Simulation summary

| formula | symmetry | system | experiment | theory | result |
|---|---|---|---|---|---|
| MgGeN2 | #156 | under biaxial strain of +1.6% in the (0001) plane, other dimensions fixed | MgGeN2 (Pna21): band gap = 4.28 eV (film, optical transmittance) | LDA | theoretical band gap 0.00 eV |
| Mg2Ca | #191 | - | - | r2SCAN+SOC | density of states within about 0.4 eV of the Fermi level 0.670 states/eV per atom |
| NiAgRu2 | I4/mmm | - | - | PBEsol | elastic constant C13 196.1 GPa; elastic constant C33 293.5 GPa; elastic constant C44 115.2 GPa; Drude plasma energy (mean over directions) 6.162 eV; Drude plasma energy (in the basal plane) 6.863 eV; Drude plasma energy (along c) 4.441 eV |
| Cu2SrGe2 | #139 | - | - | PBEsol | bulk modulus 82 GPa |
| 3C-SiC | - | pressurized to 5 GPa | SiC (F-43m) at ambient pressure: volume = 10.35 Å³/atom (diffraction) | PET-MAD-S 1.6+D3(BJ) (machine-learned potential) | volume 10.0 Å³/atom |
| ZrHfC2 | #123 | - | - | r2SCAN | lowest optical phonon at the zone centre (negative if imaginary) 179.3 cm⁻¹; resistivity from phonons at 300 K (in the basal plane) 16.82 μΩ cm; resistivity from phonons at 300 K (along c) 15.34 μΩ cm; electron-phonon coupling constant λ 0.183; electrons' mean free path at 300 K 23.16 nm |
| hexagonal Na3Sb | #194 | - | - | r2SCAN | electron effective mass 0.12 m_e |
| fcc La | #225 | - | Debye temperature = 132 K (fcc); La (α, P63/mmc): longitudinal speed of sound = 2770 m/s, transverse speed of sound = 1540 m/s | PET-OMAD-S (machine-learned potential) | longitudinal speed of sound in a polycrystal 2.094 km/s; transverse speed of sound in a polycrystal 0.486 km/s; elastic Debye temperature 51.11 K |